First-principles data

At the PBEsol level, cubic TiS2 shows a longitudinal wave velocity of the polycrystalline aggregate of 5.315 km/s, a S-wave velocity of the polycrystalline material of 3.066 km/s and a θD^el of 383.2 K. Experiment gives TiS2 (P-3m1) a Debye temperature of 234 K (calorimetric, from T^3 term below 7 K, low-temperature heat capacity).
According to HSE06, hexagonal VPtGa [P-62m] has a volume per atom of 15 Å^3/atom.
At the r2SCAN level, MgRhPdZn [F-43m] shows a DOS within ~0.2 eV of EF of 0.294 states/eV per atom, an average electron speed at the Fermi level of 6.938 10⁵ m/s, a polarization-averaged intraband plasma energy of 5.524 eV and a product of resistivity and electron mean free path, averaged over directions of 14.03 10⁻¹⁶ Ω m².
At the PET-MAD-S 1.6 (machine-learned potential) level, orthorhombic Nb3AsP2 [Fdd2] shows a GH of 97.01 GPa, a Hill Young's modulus EH of 243.6 GPa, a Poisson's ratio (Voigt–Reuss–Hill average) of 0.256, a longitudinal wave velocity of the polycrystalline aggregate of 6.513 km/s, a S-wave velocity of the polycrystalline material of 3.731 km/s and a θD^el of 484.7 K.
At the HSEsol level, TiSi2-type RuAl2 shows a theoretical smallest valence-to-conduction band gap at the same k-point of 1.769 eV.
At the r2SCAN level, HfNb2TaN4 [P3m1] shows a DOS within ~0.2 eV of EF of 0.191 states/eV per atom.
At the r²SCANh level, monoclinic Na3Ag2AuF6 [C2/m] (-1.6% biaxial strain in the (001) plane) shows a theoretical smallest valence-to-conduction band gap at the same k-point of 3.156 eV.
At the optPBE-vdW level, monoclinic Pd2GaAl2 [C2/m] shows a theoretical energy gap of 0.0 eV.
At the r2SCAN level, GaAl3N4 [R3m] (-1% biaxial strain in the (0001) plane) shows an E_strain of 3.657 meV atom⁻¹ and a mean biaxial stress (tension positive) of -5.294 GPa.
According to PBEsol, rhombohedral CuSnCl6 [R-3] (remark: without LO-TO splitting) has a highest phonon wavenumber at q = 0 (without LO–TO splitting) of 284 1/cm.
According to PET-MAD-S 1.6 (machine-learned potential), trigonal MgYAu2Cd2 [P-3m1] (+0.5% biaxial strain in the (0001) plane) has an E_strain of 0.619 meV atom⁻¹ and a mean biaxial stress (tension positive) of 0.918 GPa.
At the r2SCAN level, hexagonal-diamond Ge [P63/mmc] (-1.5% uniaxial strain along [1-100]) shows an average transverse strain of 0.244 %.
At the PBEsol level, trigonal RbLaPbF6 [P3] (on the lattice of CsLaPbF6) shows a static εr of 22.
At the HSE06+BSE level, tetragonal NaMgAsO4 [I-4] (at 5 GPa) shows a lowest direct exciton binding energy of 1.739 eV, a lowest bright exciton energy of 5.423 eV and a 589 nm refractive index with excitonic contributions included of 1.660.
At the SCAN+rVV10 level, monoclinic ordered YTe0.25Se0.75At [Cm] shows a ΔHf of -1.7 eV/atom.
At the HSE06 level, tetragonal Pd5PtCu2 [I4/mmm] shows a theoretical energy gap of 0.0 eV.
According to rev-vdW-DF2, trigonal AlPSiS [P3m1] has a hole effective mass mh* harmonically averaged over directions of 0.471 m0, a GH of 22.50 GPa, a Hill Young's modulus EH of 56.00 GPa, an elastic stiffness coefficient c11 of 136.3 GPa and an elastic stiffness coefficient c12 of 29.55 GPa.
At the r2SCAN level, orthorhombic ordered Cd0.5Hg0.5S0.25Se0.5Te0.25 [Amm2] shows a ΔHf of -0.5 eV/atom.
According to r²SCAN-L, orthorhombic ordered W0.5Mo0.5O2 [Cmmm] (-1.5% uniaxial strain along [001]) has a DOS within ~0.2 eV of EF of 0.292 states/eV per atom, an E_strain of 3.299 meV atom⁻¹ and an applied uniaxial stress (σ > 0 for tension) of -6.261 GPa.
At the PBEsol level, hexagonal Hf6NiGa2 [P-62m] shows an elastic stiffness coefficient c33 of 197.7 GPa, an elastic stiffness coefficient c44 of 75.22 GPa, a Poisson's ratio (Voigt–Reuss–Hill average) of 0.281, a longitudinal wave velocity of the polycrystalline aggregate of 4.171 km/s, a S-wave velocity of the polycrystalline material of 2.304 km/s and a θD^el of 288.1 K.
According to BLYP, rhombohedral Ti2N [R-3m] has a ΔHf of -1.4 eV/atom. Measurements on Ti2N (P42/mnm) find a formation enthalpy of -397.4 kJ/mol (handbook value quoted as experimental).
According to B3PW91, trigonal ordered Ba0.5Sr0.5CaOTe [P3m1] (+2.4% biaxial strain in the (0001) plane) has a theoretical energy gap of 3.4 eV.
At the PBEsol level, trigonal ordered Cd0.375Hg0.625S0.75Se0.25 [P3m1] shows a volume per atom of 26 Å^3/atom.
According to mTASK, orthorhombic Al5PN2Sb2 [Imm2] has a DOS within ~0.2 eV of EF of 0.235 states/eV per atom.